{"formula": "LaTiPO", "sg": "P4/nmm", "xc": "HSEsol", "density of states within about 0.4 eV of the Fermi level [states/eV per atom]": 0.332}
{"formula": "SrPd₅Bi₂", "case": "thin film exposing the (001) face, ca. 12 Å thick, in the ordered crystal's own setting, outermost Bi sites occupied by Pb", "xc": "DFT-PBEsol", "work function [eV]": 4.08}
{"formula": "CaRhNiSi₂", "sg": "I-4m2", "case": "Rh(Si)⁰, 25-atom simulation cell, with respect to the elemental phases", "xc": "DFT-PBEsol", "defect formation energy [eV]": 1.63}
{"formula": "Sn₂Ge₃SSe₄", "sg": "Cm", "xc": "DFT-PBEsol", "volume [Å³ per atom]": 23.1}
{"formula": "Pb3SSeTe", "sg": "C2/m", "case": "(100) surface, 13.0 Å film", "xc": "DFT-r2SCAN", "electron affinity [eV]": 3.64}
{"formula": "AlN", "sg": "P42/mnm", "case": "(110) surface, 9.4 Å film", "xc": "HLE17", "ionization potential [eV]": 6.73, "measured": "AlN (P63mc): ionisation energy = 9.5 eV (air-exposed epitaxial film, unchanged after sputter and anneal, synchrotron ARUPS)"}
{"formula": "(10-11)-oriented Pd₂AuSi₄ surface", "sg": "R-3m", "case": "10.0-Å-thick slab", "xc": "TM", "calculated band gap [eV]": 0.00}
{"formula": "Mg₃Zn₅O₈", "sg": "Pm", "xc": "DFT (LDA)", "remark": "doubtful: it includes the strain energy of another functional's geometry", "energy of mixing from ZnO and MgO in the R3m structure [meV/atom]": -7.975}
{"formula": "PbGeI4", "sg": "C2/m", "case": "Al substituting for Pb, 25% Al", "xc": "rVV10", "net spin moment of the cell [μB]": 1, "largest spin moment on one atom [μB]": 0.388}
{"formula": "β-Si₃N₄", "sg": "P6₃/m", "case": "Nb(Si), 4.17% Nb substitution", "xc": "DFT-HSE06", "remark": "doubtful: differences from other cells or methods may come from unequal k-meshes, smearings or other settings", "largest spin moment on one atom [μB]": 0.469}
{"formula": "BiSeBr", "case": "Bi(Br)⁰ in a sheet, 36-site supercell", "xc": "DFT-r2SCAN", "remark": "doubtful: differences from other cells or methods may come from unequal k-meshes, smearings or other settings", "largest spin moment on one atom [μB]": 0.991}
{"formula": "Ba₂CuN₂", "sg": "I4/mmm", "case": "Sr(Ba), 1-in-10 replacement", "xc": "DFT-PBEsol", "density of states within about 0.4 eV of the Fermi level [states/eV per atom]": 0.562}
{"formula": "(001)-oriented tetragonal YNbO₄ surface", "sg": "I4₁/a", "case": "8.2-Å-thick slab", "xc": "DFT-r2SCAN", "ionization potential [eV]": 7.56}
{"formula": "(010)-oriented TaWMo₃ surface", "sg": "Cm", "case": "4.5-Å-thick slab", "xc": "DFT-PBEsol", "surface energy [J/m²]": 3.11}
{"formula": "(11-20)-oriented Mo₂Ru₄CuAl surface", "sg": "R-3m", "case": "8.5-Å-thick slab", "xc": "DFT-PBEsol", "calculated band gap [eV]": 0.00}
{"formula": "(110)-oriented PdAu₂Sn₂Sb₂ surface", "sg": "C2/m", "case": "11.8-Å-thick slab", "xc": "DFT-r2SCAN", "surface energy [J/m²]": 0.64}
{"formula": "L12 TaIr3", "sg": "Pm-3m", "xc": "r2SCAN+SOC", "volume [Å³ per atom]": 14.8, "measured": "volume = 14.67 Å³/atom (diffraction)"}
{"formula": "ScAl₂Si", "sg": "P4/mmm", "case": "Ge(Al), 1-in-16 replacement", "xc": "DFT-r2SCAN", "substitution energy [eV]": 0.19}
{"formula": "YbPd₂Si₂", "sg": "I4/mmm", "case": "Hᵢ⁰, 25-site supercell", "xc": "MS-B86bl", "density of states within about 0.4 eV of the Fermi level [states/eV per atom]": 0.475}
{"formula": "MgMnF₄", "sg": "C2/c", "xc": "HISS", "net moment [μB per atom]": 0.83}
{"formula": "Pt6AgIn", "sg": "P4/mmm", "xc": "DFT (LDA)", "density of states within about 0.4 eV of the Fermi level [states/eV per atom]": 0.836}
{"formula": "Zr₃VTe₈", "sg": "R-3m", "case": "ultrathin sheet, layer count 1", "xc": "DFT-r2SCAN", "remark": "doubtful: it includes the strain energy of another functional's geometry", "energy of formation [eV per atom]": -0.86}
{"formula": "RbInP", "sg": "C2/m", "xc": "DFT-PBEsol", "volume [Å³ per atom]": 28.1}
{"formula": "NiZnGeO₄", "sg": "Cmcm", "xc": "DFT-r2SCAN", "remark": "not the ground state", "largest spin moment on one atom [μB]": 1.707}